Simulation summary

In2AlSb3 in I-4m2, no. 119 by hybrid DFT (HSE06) -> calculated E_gap 0.93 eV
As2S3 in P31, no. 144 by hybrid DFT (HSE06) -> calculated E_gap 2.09 eV [expt.: As2S3 (monoclinic alpha (orpiment), P21/c): band gap = 2.7 eV (optical absorption)]
RaTaNbSe4 in Pm, no. 6 by hybrid DFT (HSE06) -> calculated E_gap 0.14 eV
Mo3Sb4AsTe2 in I4/mmm by HSE06 with spin-orbit coupling -> calculated E_gap 1.13 eV
GaGe2Si4As in R3m, no. 160 by hybrid DFT (HSE06) -> calculated E_gap 1.15 eV
SrWO4 in P21/c by DD-r2SCANH with spin-orbit coupling -> calculated E_gap 8.01 eV
GdYH2O2 in I-42d, no. 122 by hybrid DFT (HSE06) -> calculated E_gap 4.78 eV
HgBe3Te4 in C2, no. 5 by DD-r2SCANH with spin-orbit coupling -> calculated E_gap 2.33 eV
wurtzite LiBr in P63mc by DD-r2SCANH with spin-orbit coupling -> calculated E_gap 7.84 eV [expt.: LiBr (Fm-3m): band gap = 7.9 eV]
ordered Cd0.375Zn0.625Br2 in C2, no. 5 by r2SCAN+rVV10 -> calculated E_gap 3.32 eV
SrLa2Se2S2 in I212121, no. 24 by hybrid DFT (HSE06) -> calculated E_gap 2.64 eV
Bi2Ge3Se6 in Cm by hybrid DFT (HSE06) -> calculated E_gap 0.85 eV